| crystal | space group | case | experiment | theory | remark | highest phonon wavenumber at q = 0 (without LO–TO splitting) [cm⁻¹] |
|---|---|---|---|---|---|---|
| triclinic C5H12Cl2N4OZn | P-1 | 6 GPa | - | PET-OMat-S+D3(BJ) (machine-learned potential) | without LO-TO splitting | 3471 |
| cubic Co4Fe8GaGe3 | P-43m | - | - | PBEsol | without LO-TO splitting | 307 |
| monoclinic AuInPd4 | C2/m | - | - | PBEsol | without LO-TO splitting | 202 |
| orthorhombic Cu3Pt5 | Cmmm | - | - | EAM (force field) | without LO-TO splitting | 221 |
| tetragonal Hf2OsP2Pd | P-4m2 | - | - | PBEsol | without LO-TO splitting | 293 |
| tetragonal ordered Ta0.5Nb0.5Zn3 | P4/mmm | - | - | HSE06 | without LO-TO splitting | 243 |
| CaSn2Se3 | P-3m1 | - | - | PBEsol | without LO-TO splitting | 207 |
| tetragonal Fe2MgMnN | P4/mmm | - | - | MACE-MPA-0 (machine-learned potential) | without LO-TO splitting | 503 |
| tetragonal BaCeCo2O6 | P4/mmm | - | - | SevenNet-l3i5 (machine-learned potential) | without LO-TO splitting | 457 |
| Co3Pd | Imm2 | - | - | EAM (force field) | without LO-TO splitting | 291 |
| trigonal AgAuBiNi | P3m1 | - | - | PET-OMat-S (machine-learned potential) | without LO-TO splitting | 205 |
| Na2InH5 | P4/mmm | - | - | PET-OMAD-S (machine-learned potential) | without LO-TO splitting | 1650 |
| hexagonal LuZr8 | P6/mmm | - | - | PBEsol | without LO-TO splitting | 190 |
| HgInSbSe | R3m | - | - | SevenNet-l3i5 (machine-learned potential) | without LO-TO splitting | 189 |
| tetragonal H4K2Zn | I4/mmm | - | - | PBEsol | without LO-TO splitting | 1052 |
| Ti2PbN | R-3m | - | - | PET-MAD-S 1.6 (machine-learned potential) | without LO-TO splitting | 500 |
| cubic AlIrLiNb | F-43m | - | - | PBEsol | without LO-TO splitting | 451 |
| NbRuCoIr | F-43m | - | - | PBEsol | without LO-TO splitting | 161 |
| YPt2Ge2 | P4/nmm | at 12 GPa | - | PBEsol | without LO-TO splitting | 318 |
| rhombohedral CaCdO6SeZn | R3 | - | - | MACE-MPA-0 (machine-learned potential) | without LO-TO splitting | 662 |
| orthorhombic Bi2SbTi3 | Cmcm | - | - | PBEsol | without LO-TO splitting | 261 |
| trigonal HfNbSe4 | P-3m1 | - | - | rVV10 | without LO-TO splitting | 269 |
| tetragonal Re4TaW2 | I4mm | - | - | PET-MAD-S 1.6 (machine-learned potential) | without LO-TO splitting | 178 |
| monoclinic C18H10Cl2N2O4 | P2_1/c | 6 GPa | - | r2SCAN+D3(BJ) | without LO-TO splitting | 3304 |
| orthorhombic CrHf2MoN2 | Amm2 | - | - | PBEsol | without LO-TO splitting | 666 |
| monoclinic Se2Te2Y3 | C2/m | - | - | PBEsol | without LO-TO splitting | 201 |
| trigonal Al6As7In2P | P3m1 | - | - | GFN1-xTB (tight binding) | without LO-TO splitting | 412 |
| monoclinic Ag2MgSSnTe3 | Cc | - | - | PET-OMAD-S (machine-learned potential) | without LO-TO splitting | 331 |
| orthorhombic SnTa2W3 | Cmmm | - | - | PET-OMat-S (machine-learned potential) | without LO-TO splitting | 210 |
| CO2 | Pnma | - | CO2 (alpha-CO2 (cubic), Pa-3): highest zone-centre phonon = 2344 cm⁻¹ (film, 65 K, infrared transmission spectroscopy) | PET-MAD-S 1.6+D3(BJ) (machine-learned potential) | without LO-TO splitting | 2327 |
| PbGe3SSe3 | Cm | - | - | PET-OMat-S (machine-learned potential) | without LO-TO splitting | 221 |
| monoclinic Ca2CdI2O2 | C2/m | - | - | SevenNet-0 (machine-learned potential) | without LO-TO splitting | 469 |